Computed values

Crystal	Symmetry	System	measured	Theory	Result
SnOS	P213	-	-	PET-OMat-S+D3(BJ) (machine-learned potential)	Voigt–Reuss–Hill shear modulus 21.62 GPa; Young's modulus (Voigt–Reuss–Hill average) 60.67 GPa; c11 140.2 GPa; c12 86.61 GPa; c44 18.72 GPa; Poisson's ratio (Voigt–Reuss–Hill average) 0.403
CaCu5-type LaCo5	P6/mmm, hexagonal	+2% biaxial strain in the (0001) plane, other dimensions held	unstrained LaCo5 (P6/mmm): ordered moment = 1.76 μB (for Co, 293 K, time-of-flight neutron powder diffraction)	GGA-PBEsol	N(E) within ~0.2 eV of E_F 1.633 states/eV per atom; spin polarization ratio near the Fermi energy -81.30 %; maximum local spin moment 1.591 μB; ⟨σ_∥⟩ (tension positive) 5.590 GPa
hcp Ti	-	at 2 GPa	-	GFN1-xTB (tight binding)	H − H(P6/mmm) -152.3 meV/atom
LuScO2Br2	P4mm, tetragonal	-	-	DFT-LDA	computed VBM–CBM gap 3.30 eV